{"formula": "Ga2PAs", "sg": "Pmn21", "case": "+2% biaxial strain in the (001) plane, other dimensions held", "xc": "GGA-PBEsol", "lowest optical phonon at the zone centre (negative if imaginary) [cm⁻¹]": 74.43}
{"formula": "WFePtNi", "sg": "P4mm", "xc": "GGA-PBEsol", "magnetic moment [μB per atom]": 0.83}
{"formula": "AgCrO2", "sg": "C2/m", "case": "+1.5% biaxial strain in the (010) plane", "experiment": "unstrained AgCrO2 (R-3m): volume = 11.90 Å³/atom (diffraction)", "xc": "GGA-PBEsol", "volume [Å³ per atom]": 11.7}
{"formula": "aluminum antimonide", "sg": "F-43m", "case": "+1% equibiaxial strain in (001)", "experiment": "unstrained AlSb (zincblende, F-43m): smallest direct gap = 2.22 eV (298 K, electroreflectance)", "xc": "r²SCAN", "calculated smallest direct gap [eV]": 1.850}
{"formula": "AgLi₇O₄", "sg": "Cm", "xc": "LAK", "electron effective mass [electron masses]": 0.76}
{"formula": "2H-niobium ditelluride", "xc": "vdW-DF-C09", "bulk modulus [GPa]": 47}
{"formula": "GeSb2Se4", "sg": "I-4m2", "xc": "LDA", "formation energy [eV per atom]": -0.17}
{"formula": "MgHf₂O₅", "sg": "Cmcm", "case": "uniaxial [010] strain of -2.4%", "xc": "PBE0@PBE", "calculated band gap [eV]": 7.49}